Simulation summary

WC-type NbN (space group P-6m2), at 5 GPa
functional: PET-OMAD-S (machine-learned potential)
volume: 10 Å³/atom
measured: NbN (P-6m2) at ambient pressure: volume 10.44 Å³/atom (diffraction)

Al$_{2}$Mg$_{2}$Te$_{4}$Se (space group P-3m1), uniaxial ε_[1-100] = +1%, ε$_{⊥}$ = 0
functional: HSE06+D3
remark: doubtful: the run may have ended in a false, metastable or unconverged electronic or spin state; without LO-TO splitting
maximum zone-center phonon frequency (no LO-TO splitting): 420 cm-1

MoCr2Al (space group Fm-3m)
functional: PET-OMat-S (machine-learned potential)
remark: without LO-TO splitting
maximum zone-center phonon frequency (no LO-TO splitting): 340 cm-1

CaBaPCl (space group R3m)
functional: GLLB-SC
orientationally averaged effective hole mass (harmonic average): 1.146 m_0

magnesium gallium selenide (space group P-42m)
functional: PBEsol+D3(BJ)-ATM
c$_{33}$: 53.70 GPa
c$_{44}$: 23.41 GPa
ν (Hill average): 0.303
longitudinal wave velocity of the polycrystalline aggregate: 3.874 km s⁻¹
transverse wave speed c$_{T}$ in a polycrystalline solid: 2.060 km s⁻¹
elastic-constant Debye temperature T$_{D}$: 237.9 K

cobalt metaphosphate (space group P-31m), same cell size and shape as CoAs$_{2}$O$_{6}$
functional: DFT (PBEsol)
lowest optical-branch frequency at the BZ center (negative for an imaginary mode): 109.1 cm-1

ordered GaP$_{0.125}$As$_{0.375}$Sb$_{0.5}$ (space group R3m)
functional: HISS+SOC
remark: doubtful: the gap is so narrow that the bands may be crossed or inverted
computed direct gap E$_{g}$,dir: 0.038 eV

SnMn$_{2}$ (space group P4/nmm)
functional: DFT (PBEsol)
remark: doubtful
volume: 15 Å³/atom
measured: SnMn2 (P63/mmc): volume 15.23 Å³/atom (diffraction)